Computed values

r2SCAN run on Ba2Sn2S5O (I4/mmm) finished: volume = 24 Å³/atom
vdW-DF3-opt1 run on CoTiGe(10-10) (P6_3mc, no. 186), 13.7-Å-thick slab finished: density of states within about 0.2 eV of the Fermi level = 1.017 states/eV per atom
TM run on Sn2CdPb3Te6 (Pm, no. 6), neutral tin vacancy (VSn) (site 1 of 2), 24-atom simulation cell finished: density of states within about 0.4 eV of the Fermi level = 0.294 states/eV per atom
HSE06 run on ordered Ta2NbMo0.5W0.5Co2 (Amm2, no. 38) finished: volume = 15 Å³/atom
HSE06 run on Bi2MnTe4 (P-1, no. 2) (remark: not the ground state) finished: theoretical widest gap near the Fermi level = 1.335 eV, theoretical gap between filled and empty levels = 1.335 eV, largest spin moment on one atom = 4.658 μB; vs experimental value: Bi2MnTe4 (R-3m): band gap 0.17 eV (single crystal, 30 K, infrared interband onset), ordered moment 4.04 μB (for Mn, 10 K, neutron powder diffraction)
PBEsol run on NaC (Immm, no. 71), lithium dopant on a sodium site (LiNa), site fraction 1/16 finished: substitution energy = -0.2 eV
r2SCAN+D3(BJ)-ATM run on Ca3Ir2B (C2/c), (100) surface, 13.4 Å film finished: density of states within about 0.2 eV of the Fermi level = 0.452 states/eV per atom
HSE06 run on ordered Mg0.4Cd0.6Se0.4Te0.6(100) (I-4m2, no. 119), 4.5-Å-thick slab finished: theoretical smallest direct gap = 2.696 eV
r2SCANh run on CrZnPO5 (P-1, no. 2), neutral zinc vacancy (VZn), 32-atom simulation cell finished: theoretical widest gap near the Fermi level = 1.732 eV, theoretical gap between filled and empty levels = 0.877 eV, net spin moment of the cell = 0.000 μB, largest spin moment on one atom = 2.501 μB
HSE06 run on AuLiS2(100) (C2/m, no. 12), 6.7-Å-thick slab finished: ionization energy = 6.8 eV
HSE06 run on AcSCl (F-43m), (110) surface, 17.2 Å film finished: electron affinity = 1.4 eV
PBEsol run on 413 MAX phase AlTi4N3 (remark: doubtful: it includes the strain energy of another functional's geometry) finished: formation energy = -1.8 eV/atom